{"formula": "SnTiPb2O6", "sg": "Fm-3m, No. 225", "xc": "SevenNet-0 (machine-learned potential)", "GH [GPa]": 65.77, "VRH Young's modulus [GPa]": 174.1, "elastic stiffness c11 [GPa]": 275.6, "elastic stiffness c12 [GPa]": 109.1, "elastic stiffness c44 [GPa]": 56.15, "ν_VRH": 0.324}
{"formula": "PtPdFe2Te8", "sg": "C2/m, No. 12", "xc": "PET-OMat-S (machine-learned potential)", "V/N [Å³/atom]": 25}
{"formula": "Bi2SnHg", "sg": "Fm-3m, No. 225", "case": "3 GPa", "xc": "HLE17", "remark": "doubtful", "density of states within about 0.2 eV of the Fermi energy [states/eV per atom]": 0.643, "mean Fermi velocity ⟨vF⟩ [10⁵ m/s]": 8.190}
{"formula": "RhNiF6", "sg": "R-3, No. 148", "xc": "r2SCAN meta-GGA", "V/N [Å³/atom]": 12}
{"formula": "gallium monosulfide", "sg": "R-3m, No. 166", "case": "(10-10) biaxial strain, ε = -1%", "xc": "HSE06+D3", "electron effective mass m* [m_e]": 0.51}
{"formula": "NiAs-type BaO", "sg": "P63/mmc", "case": "at 4 GPa", "xc": "HSE06 hybrid DFT", "V/N [Å³/atom]": 19}
{"formula": "YCrO3", "sg": "Pnma", "xc": "WC", "remark": "not the ground state", "total magnetic moment per atom [μB/atom]": 0.6}
{"formula": "HfBi2BaO6", "sg": "R3, No. 146", "xc": "HSE06 hybrid DFT", "a [Å]": 6.076, "unit cell dimension c [Å]": 15.36, "theoretical density [g/cc]": 8.417, "average nearest-neighbor distance [Å]": 2.181, "shortest Bi–neighbor distance in the first coordination shell [Å]": 2.197, "distance from bismuth to the furthest atom in its first coordination sphere [Å]": 2.648}
{"formula": "C5H8N4O4", "sg": "Cc, No. 9", "xc": "rVV10", "lowest optical phonon frequency at Γ (imaginary shown as negative) [cm⁻¹]": 61.56}
{"formula": "Ni3NbGe2", "sg": "P6_3/mmc, No. 194", "xc": "AM05", "density of states within about 0.4 eV of the Fermi energy [states/eV per atom]": 0.655}
{"formula": "Mg5HgS4Se2", "sg": "P3m1", "case": "-4.5% biaxial strain in the (11-20) plane, other dimensions held", "xc": "LAK", "reciprocal of the direction-averaged inverse hole effective mass [m_e]": 0.580, "median optical excitation energy [eV]": 7.500}
{"formula": "Bi4Au4Ca", "sg": "I4/m, No. 87", "xc": "HSE06 hybrid DFT", "theoretical band gap [eV]": 0.0}
{"formula": "C18H8N4O2", "sg": "C2/m", "xc": "r²SCAN+D3(BJ)", "V/N [Å³/atom]": 10, "measured": "volume = 10.04 Å³/atom (296 K, diffraction)"}
{"formula": "ordered Mg1.5Zn0.5Au", "sg": "Cmmm, No. 65", "case": "-2% [010] uniaxial strain", "xc": "DFT (PBEsol)", "V/N [Å³/atom]": 17}
{"formula": "Al5Mn2Cr", "sg": "I4/mmm, No. 139", "xc": "HSE06 hybrid DFT", "total magnetic moment per atom [μB/atom]": 1.3}
{"formula": "HfO2", "sg": "Pca21", "case": "+3.38% shear strain between [010] and [001]", "xc": "r2SCAN meta-GGA", "theoretical smallest direct gap [eV]": 5.150, "measured": "unstrained HfO2 (monoclinic, P21/c): smallest direct gap = 5.61 eV (powder, 300 K, diffuse reflectance)"}